Simulation summary

| Compound | Space group | Case | measured | Method | Result |
|---|---|---|---|---|---|
| monoclinic BaCO3 | #11 | - | - | HSE | computed smallest direct gap 6.439 eV |
| BaScAgS2Se | Cmcm | at 2 GPa | - | HSE | computed smallest direct gap 2.088 eV |
| Ba3Ca2As4 | #12 | - | - | HSE | computed smallest direct gap 0.455 eV |
| AsTeBr | #186 | - | - | r2SCAN+D3(BJ) | computed smallest direct gap 1.187 eV |
| Ca2NI | P63/mmc | at 0.5 GPa | - | r²SCAN | computed smallest direct gap 2.845 eV |
| In2Ga2PAs3 | #160 | pressurized to 2 GPa | - | HSE | computed smallest direct gap 0.726 eV |
| RbBrF2 | #194 | - | - | HSE | computed smallest direct gap 4.619 eV |
| 4H-SiC | #186 | - | SiC (cubic, F-43m): smallest direct gap = 6.0 eV (300 K) | DD-r2SCANH | computed smallest direct gap 4.681 eV |
| La2CSe | P63/mmc | - | - | HSE12s | computed smallest direct gap 0.460 eV; hole mass (harmonic mean over directions) 0.424 m_e |
| Mg2Cd3Se5 | #119 | (001)-plane biaxial strain: +1%, cell clamped out of plane | - | DD-r2SCANH | computed smallest direct gap 2.738 eV |
| zinc-blende AlAs | F-43m | at 4.5 GPa | AlAs (F-43m) at ambient pressure: smallest direct gap = 3.1 eV (0 K, at zone centre) | GW (G0W0 from PBE) | computed smallest direct gap 3.443 eV |
| Ca2SnGeSe4 | #10 | -2.25% equibiaxial strain in (001) | - | HSE | computed smallest direct gap 1.581 eV; energy relative to the unstrained cell 7.426 meV/atom; mean in-plane stress, positive in tension -2.084 GPa |
| ScNbO4 | #88 | using the LuNbO4 cell parameters | unstrained ScNbO4 (monoclinic wolframite-type, P2/c): band gap = 4.8 eV (powder, UV-vis diffuse reflectance) | mBJ | computed smallest direct gap 4.320 eV |
| B2NP | P-4m2 | +2% uniaxial strain along [001], other dimensions held | - | r²SCAN | computed smallest direct gap 0.779 eV |
| CaMg3Se4 | #8 | pressurized to 1 GPa | - | HSE | computed smallest direct gap 2.682 eV |
| Ag2AlBO4 | #82 | - | - | HSE | computed smallest direct gap 2.866 eV |